First-principles data

HSE06 run on InGaN2 (space group Cc), neutral In-on-Ga antisite (site 1 of 2), 32-atom cell, from the pure elements (remark: doubtful: it includes the strain energy of another functional's geometry) finished: formation energy = 1.22 eV
HSE06 run on USiO4 (space group I41/a) (remark: doubtful: it includes the strain energy of another functional's geometry) finished: formation energy = -3.19 eV per atom [experiment: USiO4 (I41/amd): formation enthalpy = -3.403 eV/atom (powder, 298 K, oxide melt solution calorimetry)]
LDA run on Ta2Te3 (tantalum telluride) (space group P2_1/m), sheet, layer number N = 1 finished: calculated bandgap energy = 0.00 eV
rVV10 run on La2PbI2 (lanthanum lead iodide) (space group P-3m1), sheet, layer number N = 1 (remark: doubtful: the gap is so narrow that the bands may be inverted) finished: directionally averaged hole effective mass (harmonic mean) = 0.506 m₀
r2SCAN+D3(BJ) run on diindium pentatelluride (space group Cmc2_1) finished: volume = 35.1 Å³/atom [experiment: In2Te5 (C2/c): volume = 35.19 Å³/atom (diffraction)]
N12 run on Sr3ScTa2O9 (strontium scandium tantalum oxide) (space group P-3m1) finished: N(E) within ~0.4 eV of EF = 0.194 states/eV per atom
OFR2 run on Sn7Ge2Si7 (space group P2) finished: N(E) within ~0.4 eV of EF = 0.049 states/eV per atom
r2SCAN run on Ta4MoVC6 (space group C2/m), (100) surface, 9.3 Å film (remark: doubtful) finished: N(E) within ~0.2 eV of EF = 0.320 states/eV per atom
WC run on Co-Pd-Ni compound Co2Pd2Ni5, (100) film, thickness ≈ 10 Å, indices referred to the ordered cell, Pt substituted for the outermost Co finished: calculated bandgap energy = 0.00 eV
r2SCAN run on Ba3CaPd (space group R-3m), La substituting for Ca, 1 in 7 (remark: doubtful: two programs disagree under PBEsol) finished: N(E) within ~0.4 eV of EF = 0.970 states/eV per atom
r2SCAN run on Zr-Ta-Ru compound ZrTa5Ru6 (space group P2/m), (001) face, film thickness 13.6 Å finished: work function = 4.65 eV
PBEsol run on Hf2Se3 (hafnium selenide) (space group P2_1/m) finished: volume = 22.0 Å³/atom
HSE06 run on NbMoSi2C4 (space group P3m1), phosphorus on the silicon site (site 1 of 2), substituted fraction x = 1/8 finished: N(E) within ~0.4 eV of EF = 0.300 states/eV per atom
MS-B86bl run on KRh2P2 (space group I4/mmm), (100) surface, 7.8 Å film finished: calculated bandgap energy = 0.00 eV
HSE03 run on CoNiAs (cobalt nickel arsenide) (space group F-43m), (110) face, film thickness 5.7 Å (remark: doubtful) finished: work function = 4.62 eV
PET-OMAD-S (machine-learned potential) run on SbIn3S6 (space group P21/m) finished: elastic-constant Debye temperature TD = 226.8 K
HSE06 run on Ca-Pd compound CaPd12 (space group P6/mmm), cobalt on the palladium site (10-fold site), substituted fraction x = 1/36 (remark: doubtful) finished: net μ_spin per cell = 12.63 μB
LDA run on fcc copper, beryllium on a lattice site, 6.25% Be substitution finished: N(E) within ~0.4 eV of EF = 0.291 states/eV per atom
HSE06 run on Fr2AgGaF6 (space group Fm-3m), neutral F vacancy, 30-atom cell (remark: doubtful) finished: net μ_spin per cell = 0.500 μB, largest atomic spin magnetic moment = 0.144 μB
SOGGA run on Ti2Pt3Zn (space group C2/m) (remark: doubtful: it includes the strain energy of another functional's geometry) finished: formation energy = -0.83 eV per atom
MACE-MPA-0 (machine-learned potential) run on Cr-Fe compound Cr4Fe (space group C2/m) finished: modulus of rigidity (Hill average) = 114.5 GPa, E_VRH = 289.2 GPa, Poisson's ratio from the Hill-averaged bulk and shear moduli = 0.263, longitudinal sound velocity vl (polycrystalline) = 6.911 km/s, aggregate shear-wave velocity VS = 3.921 km/s, elastic-constant Debye temperature TD = 570.7 K
HSE06 run on Sr6RhSb2 (space group P-62m), (10-10) surface, 22.5 Å film finished: calculated bandgap energy = 0.00 eV
PBEsol run on HCoOCl (space group P6_3mc), iron on the cobalt site, 25% Fe substitution (remark: doubtful) finished: calculated maximum gap around the Fermi energy = 0.421 eV
AM05 run on CoNiCu4 (space group P3m1), (11-20) surface, 7.5 Å film finished: total magnetic moment per atom = 0.37 μB per atom